DFT results

HSE12s run on Nb3Pd(010) in Cmmm, orthorhombic, film thickness 4.4 Å finished: computed band gap = 0.0 eV
HSE06 run on CeTi2O6(11-20) in P-31m, trigonal, film thickness 10.1 Å finished: computed band gap = 3.7 eV; vs lab value: bulk CeTi2O6 (C2/m): band gap 2.7 eV
PBE0 run on ordered Cd0.75Hg0.25Te in Amm2, orthorhombic finished: computed band gap = 1.8 eV; vs lab value: Cd0.75Hg0.25Te (alloy, F-43m): optical gap 1.03 eV (film, electrodeposited, annealed at 300 C, optical absorption)
HISS run on PdAu3In3Sn3(11-20) in P3m1, trigonal, film thickness 8.9 Å finished: computed band gap = 0.0 eV
HSE06 run on Mg2ScZn in I4/mmm, tetragonal finished: computed band gap = 0.0 eV
HSE06 run on Ni3CuSn3 in Cm, (010) surface, 4.0 Å film finished: computed band gap = 0.0 eV
HISS+SOC run on CdI2 in P-3m1, trigonal, 2D sheet, 1 monolayer finished: computed band gap = 3.5 eV; vs lab value: bulk CdI2 (P63mc): band gap 3.47 eV (an indirect gap, at an unstated temperature, from the absorption edge)
LDA run on InGa4AlAs6 in P3, trigonal finished: computed band gap = 0.2 eV
WC run on Pb3CdSnTe5(010) in Cm, monoclinic, film thickness 9.0 Å finished: computed band gap = 0.9 eV
HSE06 run on ordered Mg0.5Hg0.5Te(11-20) in P3m1, trigonal, film thickness 4.6 Å finished: computed band gap = 2.9 eV
r2SCAN run on MnNi2Zn in I4/mmm, tetragonal finished: computed band gap = 0.0 eV
r2SCAN run on LaRhNiSi2(100) in P4/nmm, tetragonal, film thickness 6.1 Å finished: computed band gap = 0.0 eV